{"formula": "VNb2S3Se3", "sg": "P3m1", "case": "on the lattice of TaNb2S3Se3", "xc": "r2SCAN+D3(BJ)", "magnetic moment [μB per atom]": 0.13}
{"formula": "AlAs2B7Sb6", "sg": "#6", "xc": "mTASK", "calculated energy gap [eV]": 0.33}
{"formula": "Au7CoSi2", "sg": "#139", "case": "with the lattice vectors of CoPt7Si2", "xc": "LDA", "magnetic moment [μB per atom]": 0.16}
{"formula": "wurtzite AlN", "sg": "P63mc", "xc": "HISS", "calculated minimum vertical band gap [eV]": 6.768, "harmonic mean of the directional hole effective masses [m_e]": 0.694, "experiment": "band gap 6.19 eV (7 K)"}
{"formula": "TaO (tantalum(II) oxide)", "sg": "#129", "xc": "r2SCAN+rVV10", "DOS near EF (about ±0.2 eV) [states/eV per atom]": 0.623, "average vF [10⁵ m/s]": 3.864}
{"formula": "La3Y2LuO9", "sg": "P3m1", "case": "-2.25% biaxial strain in the (10-10) plane", "xc": "r²SCAN", "remark": "doubtful: the result may have an error that comes from the set-up or the analysis", "longest Y–neighbour distance in the first coordination sphere [angstrom]": 2.696}
{"formula": "CrRh5", "sg": "P4/mmm", "xc": "AM05", "DOS near EF (about ±0.2 eV) [states/eV per atom]": 1.166}
{"formula": "Ge14PbSi", "sg": "#156", "xc": "OFR2", "DOS near EF (about ±0.4 eV) [states/eV per atom]": 0.101}